Calculated properties

K$_{2}$CdSe$_{2}$O$_{6}$ (space group R$\bar{3}$m, No. 166) by DFT-HSE06 -> cell volume per atom 16.4 Å³/atom; vs measured: volume 16.14 Å³/atom (298 K, diffraction)
TlTaSe3 (space group C2221) by DFT-HSE06 -> calculated energy gap 0.00 eV
Pb$_{3}$I$_{2}$O$_{6}$F$_{4}$ (space group C2/m, No. 12) by r2SCAN+rVV10 -> net spin moment 0.00 μB/atom
UNaO$_{2}$Br$_{2}$ (space group Amm2, No. 38) by r2SCAN+U -> cell volume per atom 25.6 Å³/atom
Na6Mn5S8 (space group C2) by DFT-r2SCAN -> crystallographic density D$_{x}$ 2.54 g/cm3, energy of cohesion 3.63 eV per atom
Sn$_{2}$RhTlS$_{6}$ (space group Cmcm, No. 63) by DFT-HSE06 -> calculated energy gap 1.81 eV
WZnSr$_{2}$O$_{6}$ (space group P2$_{1}$/c, No. 14) by DFT-HSE06 -> calculated smallest valence-to-conduction band separation at the same k-point 4.77 eV
V$_{3}$MgO$_{6}$ (space group R3, No. 146) by DFT-r2SCAN -> net spin moment 0.50 μB/atom
Ca3Mg3N4 (space group P3m1) by a fit to the RPA's screening (on r2SCAN's bands) -> inverse screening length 1.30 Å⁻¹
BeNi$_{4}$W (space group C2/m, No. 12) by DFT-r2SCAN -> net spin moment 0.00 μB/atom
CaNiSe$_{2}$O$_{6}$ (space group C2/c, No. 15) by r2SCAN+U (remark: the magnetic order is undecided) -> maximum on-site magnetic moment 1.71 μ_B, μ_0M_s 0.15 T, ferromagnetic stabilization energy relative to the lowest competing magnetic order -0.1 meV per magnetic atom
GaF$_{3}$ (space group I4/mcm, No. 140) by r2SCAN+U -> crystallographic density D$_{x}$ 4.13 g/cm3; vs measured: GaF3 (rhombohedral, R-3c): density 4.47 g/cm³
Ta$_{2}$CdO$_{6}$ (space group P$\bar{3}$1m, No. 162) by DFT-r2SCAN -> crystallographic density D$_{x}$ 8.25 g/cm3, decomposition energy ΔE$_{d}$ (compound minus competing phases) 32 meV atom⁻¹, energy of cohesion 6.50 eV per atom
LiLa4NiO8 (space group Cmmm) by r2SCAN+U -> cell volume per atom 13.0 Å³/atom
SnPtMnLi (space group F$\bar{4}$3m, No. 216) by a learned potential, on a structure that the potential relaxed and DFT didn't -> MLIP-relaxed volume (no DFT relaxation) 15.73 Å³/atom, MLIP formation energy (MLIP-relaxed structure, no DFT relaxation) -0.583 eV per atom, MLIP energy above competing phases (MLIP-relaxed structure, no DFT relaxation) -71 meV atom⁻¹
NdBaAgTe$_{3}$ (space group Cmcm, No. 63) by DFT-PBE (remark: 4f moments left out) -> net spin moment 0.00 μB/atom